{"compound": "inverse spinel NiFe2O4", "space_group": "Imma", "method": "HSE06", "remark": "without LO-TO splitting", "top optical phonon [cm-1]": 716, "measured": "NiFe2O4 (inverse spinel, Fd-3m): highest zone-centre phonon = 704 cm⁻¹ (single crystal, 300 K, polarized Raman spectroscopy)"}